Simulation summary

Ca10MgCd in I4/mmm; MACE-MPA-0 (machine-learned potential) (remark: without LO-TO splitting); highest zone-center phonon frequency: 187 cm⁻¹
Al2B3N5 in R3m, -1.5% biaxial strain in the (0001) plane; DFT-PBEsol; lowest optical phonon at the zone centre (negative if imaginary): 129.1 cm⁻¹; mean lattice thermal conductivity at 300 K: 113.9 W/(m K); lattice thermal conductivity across the c axis at 300 K: 146.6 W/(m K); mean lattice thermal conductivity at 300 K with a single isotope of each element: 120.5 W/(m K)
SeTe2 in P1; AFQMC; cohesive energy: 2.453 eV/atom
scheelite ZrGeO4, +4.5% (001) biaxial strain; DFT-r2SCAN (remark: without LO-TO splitting); highest zone-center phonon frequency: 729 cm⁻¹ [measured: unstrained ZrGeO4 (I41/a): highest zone-centre phonon 802 cm⁻¹ (powder, Raman spectroscopy)]